Calculated properties

Crystal	Symmetry	Case	Theory	Remark	Result	lab value
ordered Ta<sub>0.5</sub>Nb<sub>0.5</sub>P	Imm2	+3% biaxial strain in the (100) plane	WC	-	theoretical band gap 0.0 eV	-
CsBa2AsBr2	P-6m2	+0.75% biaxial strain in the (0001) plane	HSE06 hybrid DFT	-	theoretical band gap 1.5 eV	-
ordered In<sub>0.8</sub>Ga<sub>0.2</sub>P<sub>0.2</sub>Sb<sub>0.8</sub>	Cm	-	DFT (PBEsol)	-	volume 31 Å³ per atom	-
InN	-	-	r2SCAN+D3(BJ)	-	volume 15 Å³ per atom	volume = 15.39 Å³/atom (diffraction)
Ir<sub>3</sub>Ti<sub>3</sub>GeSi<sub>2</sub>	P-6	-	DFT (PBE)	-	theoretical band gap 0.0 eV	-
AgTlI<sub>2</sub>	P4/mmm	-	RPBE	-	volume 36 Å³ per atom	AgTlI2 (I4/mcm): volume = 33.30 Å³/atom (diffraction)
4H-SiC	P63mc	-	DFT-LDA	doubtful: it includes the strain energy of another functional's geometry	formation energy -0.3 eV per atom	formation enthalpy = -0.345 eV/atom (4H)
CuAl	P-6m2	+0.8% biaxial strain in the (0001) plane	vdW-DF2	without LO-TO splitting	highest zone-center phonon frequency 277 cm⁻¹	-
NbNO	I4<sub>1</sub>md	-1.5% biaxial strain in the (001) plane	PET-MAD-S 1.6 (machine-learned potential)	-	energy relative to the unstrained cell 6.951 meV/atom; mean in-plane stress, positive in tension -5.390 GPa	-
SnSSe	-	two-dimensional crystal	BLYP	-	theoretical smallest direct gap 1.365 eV	-
cubic perovskite SnBaO<sub>3</sub>	-	started as P4mm	GW (G0W0@PBE)	-	theoretical smallest direct gap 2.507 eV	smallest direct gap = 3.1 eV (cubic perovskite, single crystal, optical transmission)
AlIn<sub>2</sub>As<sub>2</sub>Sb	P3m1	-1.6% biaxial strain in the (0001) plane	PBE+D3+SOC	-	theoretical band gap 0.0 eV	-
AlFe<sub>2</sub>Mn	R-3m	+1% biaxial strain in the (11-20) plane	DFT-LDA	-	largest spin moment on one atom 1.993 μB; energy relative to the unstrained cell 3.281 meV/atom; mean in-plane stress, positive in tension 4.921 GPa	-
AlSc<sub>3</sub>Zn<sub>2</sub>O<sub>8</sub>	R-3m	-	PET-MAD-S 1.6 (machine-learned potential)	-	volume 11 Å³ per atom	-
dhcp Al	-	-	DFT (PBE)	without LO-TO splitting	highest zone-center phonon frequency 314 cm⁻¹	-
WTa	Cmmm	-3% uniaxial strain along [100]	DFT (PBEsol)	-	longest distance from W to its first shell of neighbours 2.781 Å; mean transverse strain 1.042 %	-
SnGaAlCd<sub>3</sub>O<sub>8</sub>	Cm	-1% biaxial strain in the (010) plane	DFT (PBE)	-	theoretical band gap 0.7 eV	-
TaBiBa<sub>2</sub>O<sub>6</sub>	Pmm2	-	rVV10	-	volume 18 Å³ per atom	-
PbLi<sub>8</sub>O<sub>6</sub>	R-3	-1.6% uniaxial strain along [0001]	SevenNet-0+D3(BJ) (machine-learned potential)	-	energy relative to the unstrained cell 0.923 meV/atom; uniaxial stress, positive in tension -2.019 GPa	-
sinoite (Si<sub>2</sub>N<sub>2</sub>O)	-	+1.2% uniaxial strain along [010]	DFT (PBE)	-	static dielectric constant 6	unstrained Si2N2O (Cmc21): static permittivity = 6.17 (dielectric measurement at 1 MHz)
Ca2SrP2O8	R-3m	+2.4% uniaxial strain along [0001]	PET-OMAD-S (machine-learned potential)	-	volume 12 Å³ per atom	-
ordered In<sub>0.5</sub>Ga<sub>0.25</sub>Al<sub>0.25</sub>N	Pm	+2% biaxial strain in the (010) plane	DFT-LDA	-	theoretical smallest direct gap 0.532 eV	-
CoIrRu<sub>2</sub>	P3m1	+2% biaxial strain in the (0001) plane	DFT (PBE)	-	strain normal to the (0001) plane -1.218 %	-
NiPtCo<sub>2</sub>Si<sub>4</sub>	Pm	at 1.5 GPa	DFT (PBEsol)	-	volume 12 Å³ per atom	-
ScBN<sub>2</sub>	P-62m	-	r2SCAN+rVV10	-	volume 11 Å³ per atom	-
ordered Sn<sub>0.25</sub>Ge<sub>0.25</sub>Si<sub>0.5</sub>O<sub>2</sub>	Pm	-2.25% biaxial strain in the (100) plane	r2SCAN meta-GGA	-	longest distance from Sn to its first shell of neighbours 2.063 Å; strain normal to the (100) plane 2.390 %	-
OsMnPr<sub>4</sub>	I-4m2	-	DFT (PBE)	-	formation energy 0.1 eV per atom	-
ordered MoS<sub>1.5</sub>Se<sub>0.5</sub>	-	two-dimensional crystal	DFT (PBE)	doubtful	ionization potential 5.5 eV	-
WSSe	Cm	+1.6% biaxial strain in the (100) plane	GFN1-xTB (tight binding)	-	hole mass (harmonic mean over directions) 0.675 m_e; energy relative to the unstrained cell 6.104 meV/atom; mean in-plane stress, positive in tension 3.322 GPa	-
ordered ZnSe<sub>0.5</sub>S<sub>0.5</sub>	P3m1	P3m1 order with 38% unlike pairs	DFT (PBEsol)	-	energy relative to the P3m1 order with 25% unlike pairs 0.071 meV/atom	-
Ti<sub>2</sub>Cu<sub>2</sub>Ag	R3m	-	EAM (force field)	-	lowest optical phonon at the zone centre (negative if imaginary) 54.23 cm⁻¹	-
TiN	P6<sub>3</sub>/mmc	-	DFT-LDA	-	density of states within about 0.2 eV of the Fermi level 0.345 states/eV per atom	-